Computed values

AlGaNAs (P3m1, trigonal), sheared by +3% between the [0001] and [1-100] axes | PBE | calculated energy gap 0.00 eV
Al2Ga4PAs5 (Cm, monoclinic) | r²SCAN | calculated energy gap 1.47 eV
Ti4SeS7, sheet, +1.5% uniaxial strain along a shortest lattice vector, other dimensions held | PBEsol (remark: doubtful: the gap is so narrow that the bands may be crossed or inverted) | calculated energy gap 0.02 eV
ordered Sr0.5Ca0.5TiO3 (P4mm, tetragonal) | HSE03 | calculated energy gap 3.09 eV
Hf3SiO8 (P2/m, monoclinic), at 8 GPa | HSE06@PBE | calculated energy gap 4.99 eV
Zn4SSe3 (Cc) | HSE06@PBE | calculated energy gap 2.45 eV
VW2 (Fmmm) | r²SCAN | calculated energy gap 0.00 eV
Cu2NiPt (R3m, rhombohedral), +1% equibiaxial strain in (10-10) | PBEsol | calculated energy gap 0.00 eV
B2 RbI | PBE | calculated energy gap 3.34 eV [experiment: RbI (rocksalt, Fm-3m): band gap 6.1 eV]
SnTi2Sr3O9 (P4/mmm, tetragonal), +3% equibiaxial strain in (001) | PBE | calculated energy gap 1.70 eV
TiGeO4 (Pnc2, orthorhombic), with the lattice vectors of SnGeO4 | HSE03 | calculated energy gap 3.45 eV
zircon-type LuPO4 (I41/amd) | PBE0+D3(BJ)-ATM | calculated energy gap 8.46 eV [experiment: band gap 8.3 eV]
TeSnO4 (Cmmm, orthorhombic) | PBEsol | calculated energy gap 0.58 eV
ordered Sn0.75Ge0.25Se (Pm, monoclinic), +1% equibiaxial strain in (001) | LDA+SOC | calculated energy gap 0.59 eV
ordered Sn0.25Si0.75O2 (Cmmm, orthorhombic), -1.2% axial strain in the [100] direction | SCAN | calculated energy gap 4.34 eV
MnSb (Cmcm, orthorhombic) | PBEsol | calculated energy gap 0.00 eV
rock-salt CaSe (Fm-3m) | GW (G₀W₀@PBEsol) | calculated energy gap 3.66 eV [experiment: band gap 3.85 eV (NaCl type, single crystal, 2 K, indirect, X conduction band to Γ valence band)]
SbIn3O6 (R3, rhombohedral) | HSE06@PBE | calculated energy gap 2.19 eV
ordered In0.5AlGa0.5O3 (R3, rhombohedral), +3% equibiaxial strain in (0001) | BLYP+D3(BJ) | calculated energy gap 2.56 eV
vacancy-ordered double perovskite Cs2TeCl6 (Fm-3m), -0.5% uniaxial strain along [110] | HSE06@PBE | calculated energy gap 3.41 eV [experiment: unstrained Cs2TeCl6 (Fm-3m): optical gap 3.15 eV (powder, 300 K, UV-vis absorption)]
o-HfO2 (Pca2_1, orthorhombic), (001) biaxial strain, ε_∥ = +3%, ε_⊥ = 0 | HSE06@PBE | calculated energy gap 6.30 eV [experiment: unstrained HfO2 (monoclinic, P21/c): band gap 6.0 eV (approximate)]
CuNi2Pt (P-6m2, hexagonal) | PBE | calculated energy gap 0.00 eV
wurtzite AlAs (P63mc) | HSE06@PBE | calculated energy gap 2.41 eV [experiment: AlAs (sphalerite, F-43m): band gap 2.23 eV (298 K)]
Ta2LuYO8 (C2, monoclinic), +1.2% equibiaxial strain in (001) | mBJ | calculated energy gap 5.37 eV
ordered SrBr1.5I0.5 (P-6m2, hexagonal), +1.5% equibiaxial strain in (10-10) | HSE06@PBE | calculated energy gap 4.03 eV
lanarkite (Pb2SO5) | r²SCAN+rVV10 | calculated energy gap 3.46 eV
ordered Ge0.75Si1.25C (Pm, monoclinic), at 5 GPa | PBEsol | calculated energy gap 0.00 eV
AlB5P6 (Pm) | HSEsol | calculated energy gap 1.11 eV
Na3Ba3BiP2 (P-6), +1.8% shear strain between [0001] and [11-20] | PBEsol | calculated energy gap 0.49 eV
Nb3TaO8 (C222), -2% biaxial strain in the (100) plane | PBEsol | calculated energy gap 0.00 eV
W6Nb (Fmmm, orthorhombic) | r²SCAN | calculated energy gap 0.00 eV
α-Si3N4, +1% axial strain in the [1-100] direction | PBEsol | calculated energy gap 4.45 eV [experiment: unstrained Si3N4 (P31c): optical gap 5.6 eV (powder, diffuse reflectance edge)]